{"compound": "RbLiPtF6 (rubidium lithium platinum fluoride)", "space_group": "P312, #149", "method": "r²SCAN", "remark": "doubtful", "harmonic average of the effective mass of holes over crystal directions [m_e]": 7.007}
{"compound": "zincblende BeTe", "system": "-1.5% [110] uniaxial strain", "method": "PET-OMat-S (machine-learned potential)", "lowest Γ-point phonon frequency excluding acoustic modes (imaginary reported as negative) [cm-1]": 459.9, "average κ_L at 300 K [W m⁻¹ K⁻¹]": 80.99, "direction-averaged lattice contribution to the thermal conductivity at 300 K with every element isotopically pure [W m⁻¹ K⁻¹]": 161.2}
{"compound": "half-Heusler IrHfAs", "space_group": "F-43m, #216", "method": "BEEF-vdW", "largest normal-mode wavenumber at the simulation cell's Brillouin-zone center [cm-1]": 203.4}
{"compound": "Ir-Al compound IrAl", "space_group": "Pm, #6", "system": "same cell size and shape as AgAl", "method": "r²SCAN", "calculated band gap [eV]": 0.00}
{"compound": "LaPdSb (lanthanum palladium antimonide)", "space_group": "F-43m, #216", "method": "r²SCAN", "electron band mass [m_e]": 0.49}
{"compound": "Pb2Au2LiNaTe4", "space_group": "P2, #3", "system": "-1% [100] uniaxial strain", "method": "HSE", "lowest Γ-point phonon frequency excluding acoustic modes (imaginary reported as negative) [cm-1]": 25.48}
{"compound": "Sc-Ir-Rh-Ga compound ScIrRhGa", "space_group": "F-43m, #216", "method": "BEEF-vdW", "formation energy per atom [eV per atom]": -0.89}
{"compound": "Zn3V2O8 (zinc vanadium oxide)", "space_group": "P-1, #2", "method": "evGW0@r2SCAN", "calculated band gap [eV]": 5.46, "measured": "Zn3V2O8 (Cmce): band gap 2.96 eV (powder, UV-vis absorption edge with integrating sphere)"}